First-principles data

Q: What does PBEsol give for Pb4Mg2Se3Te3 (Cm) (at 1.5 GPa)?
A: The V/N is 27 Å³ per atom.

Task: estimate the r2SCAN result for tetragonal Sr$_{2}$Sc$_{2}$O$_{5}$ (P4/mmm) ((100)-plane biaxial strain: -0.75%).
Answer: V/N 14 Å³ per atom

Q: What does HSE12s give for orthorhombic FeCoMn (Pnma) (+2% [010] uniaxial strain)?
A: The V/N is 10 Å³ per atom.

Task: estimate the PET-OMAD-S (machine-learned potential) result for TaSi6CGe6 (Cm) (remark: without LO-TO splitting).
Answer: top zone-centre optical mode 669 cm^-1

Q: What does LDA give for kesterite Cu2ZnGeS4 (I-4) (-2% uniaxial strain along [110])?
A: The strain-induced change in total energy is 2.511 meV per atom and the σ$_{uniaxial}$ (tensile > 0) is -2.186 GPa.

Q: What does LDA give for hexagonal NbS (niobium(II) sulfide) (P$\bar{6}$m2) ((0001)-plane biaxial strain: +1.5%)?
A: The DOS near E$_{F}$ (about ±0.2 eV) is 0.598 states/eV per atom, the mean carrier speed at the Fermi energy is 5.712 10⁵ m/s, the strain-induced change in total energy is 6.502 meV per atom and the mean in-plane stress σ$_{∥}$ (positive = tensile) is 4.811 GPa.

Task: estimate the CHGNet 0.3.0 (machine-learned potential) result for In3AlSbP2As (Ima2) (+1% biaxial strain in the (001) plane).
Answer: V/N 27 Å³ per atom

As measured, CaTiO3 (Pnma) has a volume of 11.18 Å³/atom (298 K, diffraction).
Task: estimate the LDA+U result for cubic calcium titanium oxide.
Answer: V/N 11 Å³ per atom

Q: What does SCAN give for SnGe3SSe3 (I4mm)?
A: The directionally averaged hole effective mass (harmonic mean) is 1.219 mₑ.

Task: estimate the PBEsol result for tetragonal MgCdPbHgSe$_{4}$ (I$\bar{4}$) (P = 4.5 GPa).
Answer: V/N 28 Å³ per atom

Task: estimate the PBEsol result for orthorhombic Sc$_{4}$GeSe$_{3}$ (Cmmm).
Answer: V/N 20 Å³ per atom

Q: What does PBEsol give for monoclinic Ta$_{2}$Zr$_{2}$S$_{6}$TeSe (Cm)?
A: The DOS near E$_{F}$ (about ±0.4 eV) is 0.394 states/eV per atom.

Task: estimate the HSE06+D3 result for monoclinic C$_{7}$H$_{4}$BrNO (P2$_{1}$) (P = 1 GPa).
Answer: calculated energy band gap 3.5 eV

Task: estimate the HSE06 result for cubic MgIn$_{3}$ (Pm$\bar{3}$m) (remark: doubtful).
Answer: mean carrier speed at the Fermi energy 14.94 10⁵ m/s

Task: estimate the HSE06 result for orthorhombic Ag$_{2}$TiS$_{2}$Te (Cmc2$_{1}$).
Answer: V/N 26 Å³ per atom

As measured, unstrained Zn2SiO4 (willemite, R-3) has a band gap of 5.4 eV.
Q: What does HSE06 give for wadsleyite-type zinc orthosilicate ((100)-plane biaxial strain: -3.6%)?
A: The calculated energy band gap is 4.5 eV.